Calculated properties

Crystal & Symmetry & Case & Method & Result & expt. \\
\hline
lithium hydroxide & P4/nmm & - & PBE+D3(BJ) & minimum optical phonon frequency ω_min at the Γ point (imaginary modes negative) 288.5 cm^-1; mean electronic dielectric constant ε∞ 2.372; zero-frequency electronic refractive index (directional average) 1.540; birefringence (ne − no) -0.040 & refractive index 1.464 (at 589 nm) \\
ZrSi7C8 & P3m1 & - & MACE-MPA-0 (machine-learned potential) & minimum optical phonon frequency ω_min at the Γ point (imaginary modes negative) -52.73 cm^-1 & - \\
InAlSn4P2 & P-6m2 & - & SevenNet-0 (machine-learned potential) & minimum optical phonon frequency ω_min at the Γ point (imaginary modes negative) 28.44 cm^-1 & - \\
MgCdTe2 & P-4m2 & - & PET-MAD-S 1.6 (machine-learned potential) & minimum optical phonon frequency ω_min at the Γ point (imaginary modes negative) 42.38 cm^-1 & - \\
SnSi3 & P-3m1 & -1.5% biaxial strain in the (10-10) plane & RPBE & minimum optical phonon frequency ω_min at the Γ point (imaginary modes negative) 45.26 cm^-1 & - \\
Cs4Au6S5 & P31m & - & r2SCAN & minimum optical phonon frequency ω_min at the Γ point (imaginary modes negative) 24.59 cm^-1; mean electronic dielectric constant ε∞ 4.137; zero-frequency electronic refractive index (directional average) 2.034; birefringence (ne − no) -0.251 & - \\
ScInN2 & P-3m1 & +2.4% uniaxial strain along [0001], other dimensions held & PBE & minimum optical phonon frequency ω_min at the Γ point (imaginary modes negative) 65.71 cm^-1 & - \\
CrO3 & Ama2 & +0.75% uniaxial strain along [001] & PBE+D3(BJ) & minimum optical phonon frequency ω_min at the Γ point (imaginary modes negative) 72.60 cm^-1; mean electronic dielectric constant ε∞ 4.160; zero-frequency electronic refractive index (directional average) 2.040 & CrO3 (Ama2): refractive index 1.874 (film, at 564 nm) \\